* Cd1 Hg1 S8 Zn6 (P3m1), +6.75% shear strain between [11-20] and [1-100]: HSE06@PBE calculated VBM–CBM gap 1.7 eV
* Cd5ZnO6 (P-3m1): PBE+D4 calculated VBM–CBM gap 0.0 eV; vs experimental value: Cd5ZnO6 (alloy, Fm-3m): band gap 1.09 eV (film, ARPES)
* α-quartz SiO₂: DFT (PBEsol) calculated VBM–CBM gap 5.6 eV; vs experimental value: band gap 9.0 eV (quartz, approximate)
* HfAl (P-6m2): revPBE calculated VBM–CBM gap 0.0 eV
* Al2SeS (P-6m2): PBE+D3(BJ) calculated VBM–CBM gap 1.2 eV
* La2WO6 (P212121), +2% uniaxial strain along [010], other dimensions held: PBE0@PBE calculated VBM–CBM gap 5.9 eV
* Cd1 Cl2 (Pnnm): HSE06 hybrid DFT calculated VBM–CBM gap 4.2 eV; vs experimental value: Cd1 Cl2 (R-3m): band gap 6.4 eV (single crystal, near-normal-incidence reflectance)
* Na2TaNbO6 (R3), +1.5% biaxial strain in the (0001) plane: r2SCAN meta-GGA calculated VBM–CBM gap 4.7 eV
* As1 Cl1 F4 Sn4 (Cm), at 1.5 GPa: HSE06 hybrid DFT (remark: doubtful: the step to a band edge, which was taken from another method's bands, may not hold here) calculated VBM–CBM gap 0.7 eV
* N3 Ti1 V1 Zr1 (P3m1): DFT (PBE) calculated VBM–CBM gap 0.0 eV
* Cu1 La2 Ni1 Sb4 (P4̄m2): DFT (PBE) calculated VBM–CBM gap 0.0 eV
* Mo2 Ru3 (R3̄m), +2% biaxial strain in the (10-10) plane: revPBE calculated VBM–CBM gap 0.0 eV
* Ge4 O16 Si2 Sn1 Zr1 (Cm): HSE06@PBE calculated VBM–CBM gap 4.0 eV
* half-Heusler YPdSb: HSE06 hybrid DFT calculated VBM–CBM gap 0.5 eV
* Mo2 S1 Se2 Te1 (Pm), -3% uniaxial strain along [010]: GW (G₀W₀@PBE) calculated VBM–CBM gap 1.0 eV
* Ta2O5 (Pmmn), -0.5% biaxial strain in the (100) plane: DFT (PBE) calculated VBM–CBM gap 2.2 eV; vs experimental value: unstrained Ta2O5 (phase not stated): band gap 4.2 eV (300 K)
* As2 Ni1 O6 (P3̄1m), -1% biaxial strain in the (0001) plane: DFT (PBE) calculated VBM–CBM gap 1.2 eV
* Nb2MnFe (P4/mmm), on the lattice of V2MnFe: DFT-LDA calculated VBM–CBM gap 0.0 eV
* Cd1 Lu4 Pt1 (F4̄3m): WC calculated VBM–CBM gap 0.0 eV
* Ga2SeS, sheet, +2% uniaxial strain along a shortest lattice vector: HSE06 hybrid DFT calculated VBM–CBM gap 2.8 eV
* CoNiAl2 (P4/mmm), at 12 GPa: r2SCAN meta-GGA calculated VBM–CBM gap 0.0 eV
* S3 Se1 W2 (Cm): HSE06@PBE calculated VBM–CBM gap 1.3 eV
* Ga1 In1 O3 (R32), +1.2% biaxial strain in the (0001) plane: HSE06@PBE calculated VBM–CBM gap 2.7 eV; vs experimental value: unstrained Ga1 In1 O3 (β-Ga2O3 type, C2/m): band gap 3.3 eV (approximate)
* Cu2 Ga1 O4 Sc1 (P3̄m1), +3% biaxial strain in the (0001) plane: HSE06 hybrid DFT calculated VBM–CBM gap 2.1 eV